According to r2SCAN, Ba$_5$Sc$_2$NbO$_9$Br$_2$ (P4mm, no. 99) has a formation energy of -3.2 eV per atom. According to r²SCAN+rVV10, Cs$_2$Ba$_4$Ag$_{20}$Au$_3$ (R3m, no. 160) has a formation energy of -0.1 eV per atom. According to r2SCAN, Nb5Si3B (P63/mcm) has a formation energy of -0.8 eV per atom. According to r²SCAN+U, Bi$_2$ThO$_5$ (C2/m, no. 12) has a formation energy of -2.4 eV per atom. According to HSE06, Ni$_2$FeTaO$_6$ (R3, no. 146) has a formation energy of -2.1 eV per atom. At the r²SCAN+rVV10 level, Cs3AgTe (Pnma) shows a formation energy of -0.6 eV per atom. As measured, CaTaN2 (R-3m) has a formation enthalpy of -643.7 kJ/mol, or -1.668 eV/atom (powder, high-temperature oxide melt drop solution calorimetry). According to r²SCAN+rVV10, CaTaN$_2$ (R$\bar{3}$m, no. 166) has a formation energy of -1.5 eV per atom. According to r²SCAN+rVV10, RbNa$_2$Al$_4$Ti$_6$N$_{13}$ (P$\bar{3}$m1, no. 164) has a formation energy of -1.5 eV per atom.